Computed values

1. CsSbS2 (C2/c): r2SCAN+rVV10 average volume per atom 35.5 Å³ per atom; vs measured: CsSbS2 (P21/c): volume = 32.64 Å³/atom (diffraction)
2. HfZr2TiPt4 (Pm, No. 6): r²SCAN average volume per atom 18.3 Å³ per atom
3. CuAuGaAlTe4 (I-4, No. 82): r²SCAN average volume per atom 28.7 Å³ per atom
4. Bi3NbO7 (C222_1, No. 20): r2SCANh average volume per atom 14.8 Å³ per atom
5. Li2HgSiSe4 (P-42m, No. 111): r2SCAN+rVV10 average volume per atom 23.9 Å³ per atom
6. MgZr2H6 (P-3m1, No. 164): GGA-PBEsol average volume per atom 8.9 Å³ per atom
7. Ru2NbIn (Fm-3m, No. 225): r2SCAN+rVV10 average volume per atom 15.8 Å³ per atom
8. Ba3Hf2TiS9 (P6_3/mmc, No. 194): r²SCAN average volume per atom 24.3 Å³ per atom
9. ordered Na0.2Li0.8F (Immm, No. 71): r²SCAN average volume per atom 9.0 Å³ per atom
10. Sc6N5 (C2/m): r²SCAN average volume per atom 12.6 Å³ per atom
11. Ga(IO3)3 (P6_3, No. 173): HSE06+D3 average volume per atom 14.2 Å³ per atom; vs measured: volume = 14.56 Å³/atom (290 K, diffraction)
12. Sc2O (I4_1/amd, No. 141): r²SCAN average volume per atom 15.6 Å³ per atom
13. Hg7Ge5F18 (P321, No. 150): r2SCAN+D4 average volume per atom 16.9 Å³ per atom
14. TiCo2Be (Fm-3m, No. 225): r²SCAN average volume per atom 10.6 Å³ per atom
15. Pd5TlAs (P4/mmm, No. 123): r2SCAN+rVV10 average volume per atom 16.4 Å³ per atom
16. Nb6CdSi (F4_132, No. 210): r²SCAN average volume per atom 17.6 Å³ per atom
17. Cs3CuO3 (P-1, No. 2): r2SCAN+U average volume per atom 22.8 Å³ per atom
18. CsSi8H (P2/m, No. 10): r²SCAN average volume per atom 21.5 Å³ per atom
19. Bi2Ta3S6 (P63/mcm): r²SCAN average volume per atom 22.7 Å³ per atom
20. Mg3Ti3O2N4 (P-3m1, No. 164): r²SCAN average volume per atom 9.5 Å³ per atom
21. Ni3ZnAl2 (P-3m1): r²SCAN average volume per atom 11.7 Å³ per atom
22. Zn7Al2O14H14Br6F4 (P-1, No. 2): r2SCAN+rVV10 average volume per atom 12.7 Å³ per atom
23. Li4SiB2 (P-6m2, No. 187): r²SCAN average volume per atom 13.9 Å³ per atom
24. InGeS (P-3m1, No. 164): r2SCAN+rVV10 average volume per atom 25.2 Å³ per atom
25. Ge2Mo2N5 (R3m, No. 160): r²SCAN average volume per atom 11.2 Å³ per atom
26. KNaGa2Bi2Sb6 (Pmn21): r2SCAN+rVV10 average volume per atom 31.9 Å³ per atom
27. Ba2CuO4 (I4/mmm, No. 139): r²SCAN average volume per atom 14.9 Å³ per atom
28. CuAu3Ga2Al2Te8 (P2, No. 3): HSE average volume per atom 32.5 Å³ per atom
29. WRh2 (Cmcm, No. 63): r²SCAN average volume per atom 14.3 Å³ per atom
30. CsHgSbTe3 (Cc, No. 9): r²SCAN average volume per atom 38.9 Å³ per atom
31. DyFeB4 (P2/m): r²SCAN average volume per atom 9.5 Å³ per atom
32. InGaTe2 (I-42d): r2SCAN+rVV10 average volume per atom 32.4 Å³ per atom